First-principles data

[PBE] TiNbO4 in P2_1/c, No. 14 (remark: doubtful): density of states within about 0.4 eV of the Fermi energy = 0.550 states/eV per atom, spin polarisation near the Fermi level = 55.33 %
[PBE] Sc2Fe5C4 in Pbam, No. 55: length of lattice vector a = 8.352 Å, unit-cell parameter b = 8.780 Å, c-axis length = 2.867 Å
[PBEsol] Au4ClI3 in Cm, No. 8, P = 0.5 GPa: average volume per atom = 31.0 Å3/atom
[PBE] hexagonal WO3 in P6/mmm, +3% shear strain between [11-20] and [1-100]: m_e* = 0.26 mₑ; vs observed: unstrained WO3 (P21/c): electron mass = 0.9 m_e (298 K, approximate value)
[rev-vdW-DF2] WMo3Se8 in Imm2, No. 44: mass density = 7.438 g/cm^3, average nearest-neighbour interatomic distance = 2.541 Å, length of lattice vector a = 3.303 Å, unit-cell parameter b = 26.07 Å, c-axis length = 5.721 Å, ⟨d_NN⟩ (Se site, 3-fold coordination) = 2.541 Å
[LDA] InAl3As4 in P2/m, No. 10: density of states within about 0.2 eV of the Fermi energy = 0.292 states/eV per atom
[MACE-MPA-0 (machine-learned potential)] Sc3Ga2Al3N8 in Cm, No. 8: wavenumber of the lowest-lying optical phonon at the Brillouin zone centre (negative if imaginary) = -102.8 cm-1
[vdW-DF-C09] Al2InGaO6 in P-3m1, No. 164: m_e* = 0.28 mₑ
[MACE-MPA-0 (machine-learned potential)] AgPdGa6 in P4/mmm: elastic modulus C11 = 58.39 GPa, elastic modulus C12 = 48.95 GPa, elastic modulus C13 = 54.05 GPa, elastic modulus C33 = 101.0 GPa, elastic modulus C44 = -32.72 GPa
[PBEsol] Tl2O, sheet: average in-plane Young's modulus of the sheet = 30.68 N/m
[rev-vdW-DF2] HfPdSe4 in P2/m, No. 10, (100) in-plane biaxial strain of -1.5%: average volume per atom = 22.4 Å3/atom
[PBE+D3] CdZnSSe in P3m1, No. 156: G_Hill = 19.02 GPa, Hill-averaged Young's modulus = 52.04 GPa, elastic modulus C11 = 87.56 GPa, elastic modulus C12 = 51.37 GPa, elastic modulus C13 = 49.89 GPa
[SevenNet-l3i5 (machine-learned potential)] Mn6IrPd in P-6m2: formation energy = -0.08 eV/atom
[LDA] h-boron nitride in P6_3/mmc, No. 194, +2.4% equibiaxial strain in (0001), other strain components zero: strain energy = 33.50 meV/atom, direction-averaged in-plane stress σ_ip (positive for tension) = 24.20 GPa
[MACE-MPA-0 (machine-learned potential)] Ti2Ga2SnGe in P4mm, No. 99, (001) in-plane biaxial strain of -3.6%: strain energy = 23.53 meV/atom, direction-averaged in-plane stress σ_ip (positive for tension) = -6.171 GPa
[PBE] AlMo in Cmmm, No. 65, using the WMo cell parameters: density of states within about 0.2 eV of the Fermi energy = 0.461 states/eV per atom
[HSE06] TiGe in F-43m, No. 216: calculated minimum vertical band gap = 0.669 eV
[PBE] CaTaO3 in Pm-3m, No. 221: B_0 = 188 GPa
[r²SCAN+D3(BJ)] SnPt2Se6 in P-3m1, No. 164: length of lattice vector a = 3.757 Å, c-axis length = 16.75 Å, mass density = 7.967 g/cm^3, average nearest-neighbour interatomic distance = 2.577 Å, shortest Se–neighbor distance in the first coordination shell = 2.516 Å, maximum first-shell bond length around selenium = 2.695 Å
[PBEsol] Ga2CO in R-3m, No. 166: density of states within about 0.2 eV of the Fermi energy = 0.134 states/eV per atom
[PBEsol] ScGeSbTe4 in I-4m2, No. 119: length of lattice vector a = 5.931 Å, c-axis length = 11.74 Å, mass density = 6.031 g/cm^3, average nearest-neighbour interatomic distance = 2.925 Å
[PBEsol] wurtzite aluminum nitride, P = 10 GPa: wavenumber of the lowest-lying optical phonon at the Brillouin zone centre (negative if imaginary) = 233.8 cm-1, ⟨ε_∞⟩ = 4.499, static refractive index n(0) averaged over directions = 2.121, signed birefringence (n_ε − n_ω) = 0.054; vs observed: AlN (P63mc) at ambient pressure: electronic permittivity = 4.6, refractive index = 2.2
[WC] HfTi3O8 in C2/m, No. 12, [001] axis strained uniaxially by -1.5%: hole conductivity effective mass (directional harmonic mean) = 2.730 mₑ
[PBE] bixbyite indium(III) oxide in Ia-3, No. 206 (remark: doubtful: it includes the strain energy of another functional's geometry): formation energy = -1.58 eV/atom; vs observed: formation enthalpy = -925.27 kJ/mol (298 K)
[PET-OMAD-S+D3(BJ) (machine-learned potential)] In4PAs3 in Cmm2, No. 35, +3.6% equibiaxial strain in (100), other strain components zero: wavenumber of the lowest-lying optical phonon at the Brillouin zone centre (negative if imaginary) = 51.22 cm-1
[r²SCAN] GaAl2P2As in Imm2, No. 44, +3% [001]/[100] shear strain: calculated E_g = 1.66 eV
[LDA] Ru2NiAl3 in Cmmm, No. 65, (001) in-plane biaxial strain of -0.75% (remark: doubtful: the average over energy may be far from the value at the Fermi level itself, and can even change the other way): density of states within about 0.2 eV of the Fermi energy = 0.245 states/eV per atom
[GFN1-xTB (tight binding)] RuO2 in P42/mnm: average volume per atom = 10.5 Å3/atom; vs observed: volume = 10.45 Å³/atom (diffraction)
[PBEsol] LaGa2 in P6/mmm, No. 191: mass density = 6.675 g/cm^3, average nearest-neighbour interatomic distance = 2.744 Å, length of lattice vector a = 4.273 Å, c-axis length = 4.379 Å, ⟨d_NN⟩ (Ga site, 3-fold coordination) = 2.467 Å; vs observed: a = 4.309, c = 4.425 Å (293 K, diffraction)
[r²SCAN+rVV10] SrPbTi2O6 in P4/mmm, No. 123, (001) in-plane biaxial strain of +2%: m_e* = 0.69 mₑ
[rigid-ion Morse (force field)] MgZnSiO4 in C2/m, No. 12: average volume per atom = 10.6 Å3/atom
[PBEsol] Y3BiO4Se2 in Amm2, No. 38, (010) in-plane biaxial strain of +0.5% (remark: doubtful): m_e* = 0.94 mₑ